Simulation summary

When Sr23HgZr4O32 (Amm2) is calculated with PBE0, the ion-clamped dielectric constant is 3.27, the lowest zone-center optical phonon frequency is 41 cm⁻¹ and the maximum zone-center phonon frequency with LO-TO splitting is 628 cm⁻¹.
We ran r²SCAN on the CaAu5Al(321) surface (I-4m2) and found that its surface energy is 0.91 J/m².
When NaZr4C2O4 (P2/m) is calculated with r²SCAN, the total magnetic moment per atom is 0.00 Bohr magnetons per atom.
When the half-Heusler YPdSb(100) surface is calculated with r²SCAN (remark: on (100), with the saddle 0.03 eV below the gas), the dissociative adsorption barrier of gas-phase H2 (r2SCAN) is 0 eV.
When ZnV3O8 (Ima2) is calculated with r2SCAN+U, the calculated density is 3.88 g/cm^3 and the signed distance to the hull of all other phases (positive above) is 9 meV/atom.
When the ZrZnSi(210) surface (Pnma) is calculated with r²SCAN, the work function φ is 4.23 eV.
We ran r²SCAN on CoNiB (P4/mbm) and found that its calculated density is 8.29 g/cm^3, its signed distance to the hull of all other phases (positive above) is 24 meV/atom, its crystal binding energy relative to isolated atoms is 5.41 eV/atom and its N(E_F) is 0.54 per eV per atom.
When Bi2S3 (R-3m) is calculated with r2SCAN+D4, the interlayer sliding barrier is 1.68 meV/Å^2 and the sliding barrier ΔE_slide (larger value if there are two inequivalent gaps) is 1.68 meV/Å^2.
We ran HSE06 on Lu3AlO6 (R-3) and found that its calculated energy band gap is 6.13 eV.
When Pd8CuAg5Hg2 (P4/mmm) is calculated with r²SCAN, the K_0 is 139 GPa.
When Y3ScO6 (R-3) is calculated with r²SCAN, the rigidity modulus is 68 GPa and the Young's modulus (Y) is 179 GPa.
We ran r2SCAN+rVV10 on the Ba2InSb2F(011) surface (P212121) and found that its surface energy is 0.66 J/m².
When neutral V_O in Nd2Ti2O7 pyrochlore (O-rich limit) is calculated with r²SCAN, the energy of formation is 6.02 eV.
We ran r²SCAN on GdY7Si8O28 (P1) and found that its calculated density is 4.25 g/cm^3, its signed distance to the hull of all other phases (positive above) is 6 meV/atom and its crystal binding energy relative to isolated atoms is 6.90 eV/atom.
We ran r2SCAN+rVV10 on Hg2GeTe2Se2 (C2) and found that its calculated energy band gap is 0.31 eV.
When KAuIn3Pb (Cmcm) is calculated with r²SCAN, the rigidity modulus is 19 GPa and the Young's modulus (Y) is 49 GPa.
We ran r²SCAN on the Ti2GaAl(211) surface (P4/mmm) and found that its surface energy is 1.93 J/m².
We ran r2SCAN+rVV10 on post-aragonite SrCO3 and found that its mean atomic volume is 11.4 A^3/atom. As measured, SrCO3 (Pnma) has a volume of 12.95 Å³/atom (diffraction).
When LaYTeO6 (P321) is calculated with r²SCAN, the total magnetic moment per atom is 0.00 Bohr magnetons per atom.
We ran r²SCAN on He_i in Rh3GaSb (P4/nmm) and found that its change in the cell's net magnetic moment due to a single helium interstitial is 0.00 μB.
When the Fe2PdCu(103) surface (P4mm) is calculated with r²SCAN, the surface energy is 1.99 J/m².
When Ca5Pd2Au (I4/mcm) is calculated with r²SCAN, the mean atomic volume is 26.6 A^3/atom.
We ran r²SCAN on NiCuZn2 (I4/mmm) and found that its total magnetic moment per atom is 0.00 Bohr magnetons per atom.
When AcGa2 (P6/mmm) is calculated with r2SCAN+rVV10, the total magnetic moment per atom is 0.00 Bohr magnetons per atom.